{"compound": "Zr3SeTe5", "space_group": "P3m1", "method": "rVV10", "volume [Å³ per atom]": 30.5}
{"compound": "ordered Mg0.25Cd0.75", "space_group": "#221", "method": "PBEsol", "volume [Å³ per atom]": 20.6, "measured": "Mg0.25Cd0.75 (P63/mmc): volume 21.22 Å³/atom (diffraction)"}
{"compound": "BaCu2GeS4", "space_group": "P3121", "system": "+1.6% biaxial strain in the (0001) plane, other dimensions held", "method": "PBEsol", "energy relative to the unstrained cell [meV/atom]": 4.765, "mean in-plane stress, positive in tension [GPa]": 2.190}
{"compound": "full-Heusler YPd2Sn", "system": "pressure: 7.5 GPa", "method": "AM05", "calculated band gap [eV]": 0.00, "measured": "YPd2Sn (Fm-3m) at ambient pressure: band gap 0 eV (a metal, no gap)"}
{"compound": "NaRuF6", "space_group": "#148", "method": "HSE06", "remark": "doubtful: it relaxed to a cell whose proportions differ from the given one's by over 8%; without LO-TO splitting", "top optical phonon [cm⁻¹]": 687}
{"compound": "RuPt2Li", "space_group": "#123", "method": "PBEsol", "bulk modulus [GPa]": 139}
{"compound": "ordered Nb0.75Ta0.25Mo", "space_group": "#123", "method": "PET-MAD-S 1.6 (machine-learned potential)", "energy of formation [eV per atom]": -0.13}
{"compound": "InSbS3", "space_group": "#36", "method": "LDA", "calculated band gap [eV]": 0.50}